Formula; Space group; lab value; Method; Average volume per atom [Å³ per atom]
As1 Cu3 P1; #25; -; DFT (PBEsol); 15.8
chalcopyrite ZnSnP2; I-42d; -; MACE-MPA-0+D3(BJ) (machine-learned potential); 22.6
Ge2 Mg6 Si1; #71; -; PBE+D3(BJ); 21.2
SeS5; C2; -; DFT-LDA; 21.4
ZrTiSe4; Cmmm; ZrTiSe4 (P2/m): volume = 23.13 Å³/atom (diffraction); MACE-MPA-0 (machine-learned potential); 25.3
Au1 In1 Te2; #160; -; DFT (PBE); 34.6
Co1 Ge1 Ru1 Si1; #4; -; SevenNet-l3i5 (machine-learned potential); 13.0
rubidium manganese bromide; #194; volume = 31.55 Å³/atom (diffraction); DFT (PBE); 33.1
L12 Pd3Pt; #221; -; DFT (PBEsol); 14.7
Al2 As2 Ga1 Sb1; #44; -; DFT (PBEsol); 24.8
Fe1 Pd3; #47; -; DFT (PBE); 14.7
ilmenite-type zinc metastannate; #148; -; MACE-MPA-0 (machine-learned potential); 11.9
silicon; -; volume = 20.02 Å³/atom (diffraction); DFT-LDA; 19.8
Co6 Ta1 Ti1; #123; -; DFT (PBEsol); 11.3
Mg1 O6 Si2 Zn1; #146; -; DFT (PBE); 9.1
HfVTi2Si8; Cm; -; DFT (PBEsol); 14.1
ordered MoS1.5Se0.5; #6; -; rev-vdW-DF2; 18.4
BST50; #225; -; revPBE; 12.9
Au1 Cd1 Mg2; #225; -; MACE-MPA-0 (machine-learned potential); 19.2
monoclinic Ga2S3; Cc; volume = 21.34 Å³/atom (294 K, diffraction); MACE-MPA-0 (machine-learned potential); 23.0
Ag1 Ir1; #123; -; DFT (PBEsol); 15.3
Al1 B1 Sb2; #160; -; DFT (r2SCAN); 23.8
Ge1 Pd3 Pt3 Si2; #6; -; PET-OMat-S (machine-learned potential); 15.0
Cd1 In4 O8 Zn1; #216; -; PBE+D3(BJ); 13.8